DFT results

Task: estimate the LDA result for ordered PbTe₀.₇₅Se₀.₂₅ (space group Pm-3m, #221) (ε_[110] = -1%, uniaxial).
Answer: volume per atom 30.7 Å³ per atom

As measured, Al (Fm-3m) has a volume of 16.41 Å³/atom (diffraction).
Task: estimate the PET-OMat-S (machine-learned potential) result for bcc aluminum.
Answer: volume per atom 17.1 Å³ per atom

Task: estimate the vdW-DF-cx result for TaNbS₅ (space group Cmcm, #63).
Answer: volume per atom 33.5 Å³ per atom

Q: What does GGA-PBE give for Mg2Zn3O5 (space group R3m) (-2.4% biaxial strain in the (0001) plane)?
A: The volume per atom is 11.9 Å³ per atom.

When MnPd (Pm-3m) is measured, the volume is 15.63 Å³/atom (diffraction).
Q: What does GGA-PBEsol give for B2 MnPd (space group Pm-3m) (remark: not the ground state)?
A: The volume per atom is 14.5 Å³ per atom.

Q: What does SevenNet-l3i5 (machine-learned potential) give for ordered Hf₀.₅Zr₀.₅O₂ (space group P-4m2, #115) (ε_[001] = +0.8%, uniaxial)?
A: The volume per atom is 11.6 Å³ per atom.

Q: What does PBE+D3(BJ) give for Zr₃TiS₄Se₄ (space group P3m1, #156)?
A: The volume per atom is 22.2 Å³ per atom.

Q: What does RPBE give for MoFeB2 (space group Pmc21)?
A: The volume per atom is 9.5 Å³ per atom.

Task: estimate the LDA result for ordered Zn₃As₁.₅P₀.₅ (space group R-3m, #166).
Answer: volume per atom 19.0 Å³ per atom

Q: What does r²SCAN give for HfZrTi₂Si₂Ge₂ (space group Pm, #6)?
A: The volume per atom is 16.6 Å³ per atom.

Task: estimate the LDA result for LaLuO3 (space group P3m1) (-2.4% biaxial strain in the (0001) plane).
Answer: volume per atom 13.6 Å³ per atom

In the lab, HfO2 (P21/c) shows a volume of 11.53 Å³/atom (diffraction).
Task: estimate the GGA-PBEsol result for ferroelectric orthorhombic hafnium dioxide.
Answer: volume per atom 10.9 Å³ per atom